- (101̄0)-oriented Zr₅CSb₃ surface in P6₃/mcm, No. 193: r2SCAN surface energy 1.16 J/m²
- Cu2MgGeTe4 in I-42m: r2SCAN electronic permittivity by r2SCAN 12.38
- calcium nitride in R3̄c, No. 167: HSE06 calculated band gap 1.74 eV [lab value: Ca3N2 (α, anti-bixbyite, Ia-3): band gap = 1.55 eV]
- SnGaCo in F4̄3m, No. 216, Heᵢ defect: r2SCAN binding energy of one added He atom -1.30 eV, volume that one added He atom takes up 7.1 Å³, change of the cell's net moment with one He atom added 0.00 μB
- Co8AuGe8Te7 in P1: r2SCAN calculated band gap 0.00 eV
- AgAlP2S6 in C2: r²SCAN+D4 net magnetic moment 0.00 μB per atom
- alpha-MoB2 in P6/mmm: r2SCAN shear modulus 172 GPa, Young's modulus 437 GPa [lab value: MoB2 (phase not stated): Young's modulus = 569 GPa]
- Tl₂GeSe₃ in P1̄, No. 2: r2SCAN shear modulus 7 GPa, Young's modulus 18 GPa
- TaSc₄N₅ in R3̄m, No. 166: r2SCAN net magnetic moment 0.00 μB per atom
- HfSiAs in P4/nmm: r²SCAN, for its lowest face surface energy 0.82 J/m², work function 5.12 eV
- GdClF₂ in Cmcm, No. 63: r2SCAN calculated band gap 4.05 eV
- Ge₅Te₆ in R3̄m, No. 166, neutral V_Te defect, Te-rich: r²SCAN+D4 formation energy 0.70 eV
- MoRh2 in Cmcm, (100) surface: r2SCAN surface energy 2.77 J/m²
- AlNaK₂As₂ in Ibam, No. 72: PBE0 calculated band gap 2.44 eV
- beta-BiCsS₂: r2SCAN volume 34.7 Å³ per atom
- Sr2Pd3Sb3 in Immm: r²SCAN+rVV10 density 7.25 g/cm³, energy above competing phases 7 meV/atom, cohesive energy 4.09 eV/atom, states at Fermi level 0.28 per eV per atom
- HfVAs in Pnma: r2SCAN density 10.47 g/cm³, energy above competing phases -86 meV/atom, cohesive energy 5.54 eV/atom, states at Fermi level 0.39 per eV per atom
- InScO₃ in R3̄, No. 148: r2SCAN volume 12.2 Å³ per atom
- (110)-oriented Al₂₄Ga₇NiN₃₂ surface in Cm, No. 8: r2SCAN surface energy 2.30 J/m²
- IrGe in Pnma, No. 62: PBEsol volume 15.4 Å³ per atom [lab value: volume = 15.37 Å³/atom (diffraction)]
- La2Ni2Zn in Immm: r2SCAN volume 20.3 Å³ per atom
- Na₂Mg(SO₃)₂·2H₂O in P1̄, No. 2, scheme: MBD-FI, parts: layers: HSE06+MBD-FI (on r²SCAN+rVV10's structures) (remark: unreliable with an alkali metal) exfoliation energy in HSE06+MBD-FI 35.2 meV/Å²
- (010)-oriented Al₅Rh₆Hf surface in Cmmm, No. 65: RPA, on RPBE's structures adsorption energy of CO in the RPA -1.34 eV
- zinc-blende cadmium selenide, Mgᵢ defect: a hydrogen-like model (on r²SCAN's band mass) (remark: a hydrogen-like estimate) defect's donor level, below the conduction-band bottom 0.01 eV, defect's deepest level, from the nearer band edge 0.06 eV